First-principles data

ordered Mg₀.₇₅Zn₀.₂₅Se (space group No. 156) by DFT (PBEsol) → directionally averaged hole effective mass (harmonic mean) 0.424 m_e
ordered Ge₀.₂₅Si₀.₇₅ (space group No. 156), -1.2% biaxial strain in the (0001) plane by PET-OMat-S (machine-learned potential) → average volume per atom 20.7 Å^3/atom
VCoSi (space group No. 62), +2.25% shear strain between [001] and [010] by PET-OMAD-S (machine-learned potential) → energy difference ΔE with respect to the unstrained lattice 2.070 meV atom⁻¹, shear stress component 2.525 GPa
CoSe (cobalt monoselenide) (space group No. 194), at 8 GPa by PET-OMat-S (machine-learned potential) → average volume per atom 13.8 Å^3/atom; vs measured: CoSe (P63/mmc) at ambient pressure: volume = 15.12 Å³/atom (diffraction)
BaSrRu₂O₆ (space group No. 38), +2% uniaxial strain along [100] by MACE-MPA-0 (machine-learned potential) → energy difference ΔE with respect to the unstrained lattice 2.960 meV atom⁻¹, longitudinal stress in uniaxial tension (+) or compression (−) 3.526 GPa
Co₂CrCGe (space group No. 63) by DFT (PBE) → max. atomic spin moment m_s 1.660 Bohr magnetons
CoCu₅Sn₆ (space group No. 148), -3% biaxial strain in the (0001) plane by DFT (PBE) → average DOS within approximately ±0.4 eV of the Fermi level 0.408 states/eV per atom, energy difference ΔE with respect to the unstrained lattice 17.89 meV atom⁻¹, average of the two in-plane principal stresses (tension taken as positive) -5.087 GPa
YScAlN3 (space group P3m1) by DFT-LDA (remark: doubtful: it includes the strain energy of another functional's geometry) → ΔE_f -1.86 eV per atom
Ta₂NbW₃ (space group No. 65) by DFT-LDA → average DOS within approximately ±0.2 eV of the Fermi level 0.718 states/eV per atom
ReWS4 (space group Pm), +3% uniaxial strain along [100] by DFT (PBE) → average DOS within approximately ±0.2 eV of the Fermi level 0.443 states/eV per atom
ZnSnO₃ (zinc tin trioxide) (space group No. 155), -1.2% biaxial strain in the (0001) plane by PET-OMAD-S (machine-learned potential) → average volume per atom 11.3 Å^3/atom
AuCu₅I₆ (space group No. 156) by DFT (PBEsol) → average volume per atom 27.6 Å^3/atom
orthorhombic tridymite (silicon(IV) oxide) (space group No. 20), -0.75% uniaxial strain along [100] by DFT (PBEsol) → computed E_g 5.60 eV; vs measured: unstrained SiO2 (phase not stated): band gap = 9.0 eV (300 K)
Al6PAs3Sb2 (space group Pmm2), -2.4% uniaxial strain along [010] by DFT-LDA → a 3.991 angstrom, unit cell dimension b 4.091 angstrom, unit-cell parameter c 17.45 angstrom, crystal density 3.854 g cm⁻³, mean nearest-neighbor separation 2.470 angstrom, min. Al–1NN distance 2.388 angstrom
GeBiSbTe4 (space group R3m) by rev-vdW-DF2 → ΔE_f -0.14 eV per atom
LiMoS2 (space group R-3m) by DFT (r2SCAN) → ΔE_f -0.92 eV per atom
Heusler LaAu₂In by r²SCAN+rVV10 → average DOS within approximately ±0.2 eV of the Fermi level 0.442 states/eV per atom, average band velocity magnitude at E_F 7.927 10⁵ m/s
MoSSe (space group P-6m2), +3% biaxial strain in the (0001) plane, other dimensions held by vdW-DF-C09 (remark: doubtful: the gap is so narrow that the bands may be inverted) → electron effective mass m* 0.58 m_e
CuCdInO₃ (space group No. 156), at 15 GPa by DFT (PBEsol) → average volume per atom 11.0 Å^3/atom
Ga₂Al₂SbAs₃ (space group No. 8), +1.5% biaxial strain in the (010) plane by HSE06@PBE → computed direct band gap 0.909 eV
EuZn₂Ge₂ (space group No. 129) by DFT (PBE) → average volume per atom 20.0 Å^3/atom
Cs₂AgYCl₆ (space group No. 225) by PET-OMAD-S+D3(BJ) (machine-learned potential) → average volume per atom 28.4 Å^3/atom
Rb₂VPAs (space group No. 71) by DFT-LDA (remark: doubtful: it includes the strain energy of another functional's geometry) → ΔE_f -0.18 eV per atom
3C-carborundum, -1.5% biaxial strain in the (110) plane by DFT (PBEsol) → total (electronic + ionic) dielectric constant 10.3; vs measured: unstrained SiC (3C, F-43m): static permittivity = 9.7 (298 K)
ordered Hg₀.₅Zn₀.₅S (space group No. 8), +1.6% biaxial strain in the (001) plane, other dimensions held by DFT (PBEsol) → electron effective mass m* 0.05 m_e
Pb₃Cd₂S₃Se₂ (space group No. 160) by DFT (PBE) (remark: doubtful) → electron effective mass m* 0.20 m_e
SnCl₄ (tetrachlorostannane) (space group No. 13) by optB88-vdW → computed E_g 2.20 eV
ordered Al₀.₅Ga₀.₅N (space group No. 156) by DFT (PBEsol) → electron effective mass m* 0.23 m_e
Al3B3N4As2 (space group P3m1) by r²SCAN+D3(BJ) → ΔE_f -0.20 eV per atom
SnWS5 (space group I4mm) by DFT (PBE) → ΔE_f -0.07 eV per atom
α-scandium, at 6 GPa by DFT (PBEsol) → a 3.185 angstrom, unit-cell parameter c 4.918 angstrom, crystal density 3.457 g cm⁻³, mean nearest-neighbor separation 3.070 angstrom, min. Sc–1NN distance 3.070 angstrom, longest Sc bond length in the first coordination shell 3.185 angstrom; vs measured: Sc (hex, P63/mmc) at ambient pressure: density = 2.99 g/cm³; Sc (α, P63/mmc) at ambient pressure: a = 3.309, c = 5.268 Å (298 K)
ordered Ge₀.₅Si₀.₅O₂ (space group No. 113) by HSE06@PBE → computed direct band gap 4.958 eV